formula, symmetry, method, formation energy [eV/atom], expt.
tetragonal KNaGdTaO5, "P4/nmm, tetragonal", DFT-r2SCAN, -2.97, -
monoclinic Ag2AuF8 (silver gold fluoride), "C2/m, monoclinic", DFT-r2SCAN, -1.19, -
cubic CsSrCl3, -, r²SCAN+rVV10, -2.68, -
orthorhombic Ba4FeTaO8 (barium iron tantalum oxide), "Cmmm, orthorhombic", r²SCAN+U, -2.99, -
tetragonal Yb4As2O, "I4/mmm, tetragonal", DFT-r2SCAN, -1.89, -
rhombohedral MgNiTi2O6 (magnesium nickel titanium oxide), "R3, rhombohedral", r²SCAN+U, -2.87, -
rhombohedral CaGeF6, "R-3, rhombohedral", DFT-r2SCAN, -3.30, -
monoclinic Mn(SO4)F, "C2/c, monoclinic", r²SCAN+U, -1.88, -
rhombohedral PtSn3S8 (platinum tin sulfide), "R-3m, rhombohedral", r²SCAN+rVV10, -0.51, -
MnV2Se2S2, C2/m, DFT-r2SCAN, -1.07, -
rhombohedral KGdTe2 (potassium gadolinium telluride), "R-3m, rhombohedral", r²SCAN+rVV10, -1.64, -
orthorhombic SbSeI, "Pnma, orthorhombic", r²SCAN+rVV10, -0.37, "formation enthalpy -77.31 kJ/mol (powder, 298 K, electromotive force)"
monoclinic NaDyNiWO6, "P2_1, monoclinic", r²SCAN+U, -2.55, -
Sc4SbS2, Cmcm, DFT-r2SCAN, -1.58, -
SrAl2O4, C2, DFT-r2SCAN, -3.31, "SrAl2O4 (P21): formation enthalpy -2325 kJ/mol, or -3.442 eV/atom (298 K, Barin's thermochemical tables)"
orthorhombic La3NS3, "Pnma, orthorhombic", DFT-r2SCAN, -2.34, -
orthorhombic BaY2S4 (barium yttrium sulfide), "Pnma, orthorhombic", r²SCAN+rVV10, -2.51, -
monoclinic Ta2Se3 (tantalum selenide), "P2_1/m, monoclinic", DFT-r2SCAN, -0.85, -
monoclinic CuZn(OH)3Cl, "P2_1/m, monoclinic", r²SCAN+rVV10, -1.16, -
NaLiB2N2H10, P-1, DFT-r2SCAN, -0.43, -
Mg5Te4S, I-4m2, r²SCAN+rVV10, -1.12, -
CuGaGeTe4, I-4, r²SCAN+rVV10, -0.21, -
trigonal ordered In0.25Ga0.75N, "P3m1, trigonal", DFT-r2SCAN, -0.45, -
rhombohedral MnPSe3, "R-3, rhombohedral", r²SCAN+rVV10, -0.51, -
Sr4Mn3Ge3O15, P63/m, r²SCAN+U, -2.49, -
rhombohedral ScCrN2 (scandium chromium nitride), "R-3m, rhombohedral", DFT-r2SCAN, -1.54, -
cubic USi3 (uranium silicide), "Pm-3m, cubic", DFT-r2SCAN, -0.31, "formation enthalpy -130.5 kJ/mol (cubic, 298 K)"
monoclinic ordered Hg0.2Cd0.8O, "C2/m, monoclinic", DFT-r2SCAN, -1.05, -
orthorhombic Ge2S3, "Pnma, orthorhombic", r²SCAN+rVV10, -0.28, -
orthorhombic YMoO3 (yttrium molybdenum oxide), "Pnma, orthorhombic", r²SCAN+U, -2.96, -
orthorhombic Cu2CdSnTe2S2, "Fmm2, orthorhombic", r²SCAN+rVV10, -0.34, -
tetragonal Ag3CuIn4Te8 (silver copper indium telluride), "P-4, tetragonal", r²SCAN+rVV10, -0.32, -